Calculated properties

## BaCu2Se2 (space group I4/mmm)
PET-OMAD-S (machine-learned potential) results
volume: 20.7 Å³/atom
measured: volume 21.52 Å³/atom (diffraction)